Simulation summary

rev-vdW-DF2 predicts that GeBi2Te4 [R-3m] has a calculated minimum direct band gap of 0.490 eV. In the lab, it shows a band gap of 0.18 eV.
DFT-PBE gives D022 NbGa3 a N(E) within ~0.2 eV of E_F of 0.165 states/eV per atom and an average v_F of 3.358 10⁵ m/s.
PET-MAD-S 1.6 (machine-learned potential) predicts that Pt3Cd [Pm-3m] has a volume of 16.1 Å3/atom.
PET-OMat-S (machine-learned potential) predicts that CuNiCl4 [Cmmm] (remark: doubtful: it relaxed to a cell whose proportions differ from the given one's by over 8%) has a volume of 21.4 Å3/atom.
PBE+U predicts that Lu3CoO6 [Cmc2_1] has a formation enthalpy of -3.38 eV atom⁻¹.
DFT-PBEsol predicts that V2Se5 [I4/mmm] (at 6 GPa) has a volumetric mass density of 5.113 g/cm3, an average nearest-neighbor distance of 2.270 angstrom, a shortest center-to-vertex distance in the Se coordination polyhedron of 2.164 angstrom, a longest Se bond length in the first coordination shell of 2.349 angstrom and a volumetric change of -31.10 %.
DFT-PBEsol gives Al3NO3 [R-3m] (+2% uniaxial strain along [0001]) an ε(0) of 10.8.
PW91 gives β-cobalt (collinear AFM, moments changing sign from one (001) plane to the next) a magnetization M of 0.00 μB per atom. In the lab, Co (fcc, Fm-3m) shows a saturation moment per atom of 1.7 μB (bulk phase value).
RPBE gives Ga4C [P-43m] (P = 8 GPa) a N(E) within ~0.2 eV of E_F of 0.301 states/eV per atom.
DFT-PBE gives ordered Si0.125Ge0.875 [Pmm2] (+2.25% shear deformation between [100] and [010]) an E_strain of 1.145 meV per atom and a shear component of the stress tensor of 0.773 GPa.
DFT-r2SCAN gives copper(II) oxide [P6_3/mmc] a volumetric mass density of 5.218 g/cm3, an average nearest-neighbor distance of 1.836 angstrom, an a-axis length of 3.180 angstrom, a cell parameter along the c axis of 17.34 angstrom and a mean first-shell distance ⟨R⟩ for the O site of 2.176 angstrom. In experiments on CuO (C2/c), the density is 6.43 g/cm³ (specific gravity).
DFT-PBEsol gives CaCd2As2 [P-3m1] (in the unit cell of CaCd2Sb2) (remark: without LO-TO splitting) a highest optical phonon frequency at Γ of 146 cm⁻¹.
PW91 predicts that SrIr2 [Fd-3m] has a volume of 19.5 Å3/atom.
RPBE predicts that TiNbAlC [P-3m1] (biaxial ε_∥ = +1.5%, (0001) plane) has a N(E) within ~0.2 eV of E_F of 0.325 states/eV per atom.
rVV10 gives boron nitride [P6_3/mmc] (biaxial ε_∥ = -1%, (0001) plane) a wavenumber of the lowest-lying optical phonon at the Brillouin zone centre (negative if imaginary) of 36.57 cm⁻¹.
DFT (LDA) gives a sheet of HfS2 an EA of 5.41 eV.
MACE-MPA-0 (machine-learned potential) gives Mn3PtNi8 [C2/m] (remark: without LO-TO splitting) a highest optical phonon frequency at Γ of 283 cm⁻¹.
PW91 gives fluorite zirconium oxide a volume of 11.0 Å3/atom. In the lab, ZrO2 (Fm-3m) shows a volume of 11.34 Å³/atom (diffraction).
HSE06@PBE predicts that 1T-tin(IV) selenide [P-3m1] ([1-100] axis strained uniaxially by +3%) has a calculated minimum direct band gap of 1.116 eV. Measurements on unstrained SnSe2 (CdI2 type, P-3m1) find a smallest direct gap of 1.62 eV (single crystal, 300 K, forbidden direct transitions, optical absorption edge).
DFT-PBEsol gives LaYAl2O6 [R32] (biaxial ε_∥ = -2.4%, (0001) plane) (remark: doubtful) an average electron effective mass of 1.08 mₑ.
DFT-PBE gives Pb2TiTaO6 [P4/mmm] (P = 12 GPa) a N(E) within ~0.2 eV of E_F of 0.262 states/eV per atom.
DFT-PBEsol gives NbMoCSi [P3m1] (remark: without LO-TO splitting) a highest optical phonon frequency at Γ of 636 cm⁻¹.
PET-OMAD-S (machine-learned potential) predicts that Hg4SnGeSe8 [C2] (+2.4% uniaxial strain along [010]) has a volume of 27.1 Å3/atom.
DFT-PBEsol predicts that ordered TiSi0.75Ge0.25 [C2/m] has a N(E) within ~0.4 eV of E_F of 0.639 states/eV per atom.
DFT-PBE gives Ba3ZrTi2O9 [Pmm2] (+3.38% shear deformation between [100] and [010]) an average electron effective mass of 0.76 mₑ.
DFT-PBEsol predicts that LiHgO [C2/c] (P = 2.5 GPa) has a calculated bandgap energy of 1.39 eV.
DFT-PBE gives MoCrSi2 [P21] (-1.6% biaxial strain in the (001) plane) (remark: doubtful) a maximum spin magnetic moment on a single atom of 1.375 μ_B.
r2SCAN+rVV10 gives WTaCSi [R3m] (remark: doubtful: it includes the strain energy of another functional's geometry) a formation enthalpy of -0.11 eV atom⁻¹.
SevenNet-0 (machine-learned potential) predicts that SnPtS3Se [Ima2] has a volume of 24.0 Å3/atom.
HSEsol gives OsRu3Sb8 [C2/m] a calculated minimum direct band gap of 1.121 eV.
GLLB-SC predicts that ordered PbTi0.5Hf0.5O3 [P4/mmm] (P = 4 GPa) has a hole effective mass (harmonic mean over directions) of 0.520 mₑ.
DFT-PBE gives a nanosheet of Bi3SbS3Te3 (ε_biax = +2% in plane) (remark: doubtful) a hole effective mass (harmonic mean over directions) of 1.210 mₑ.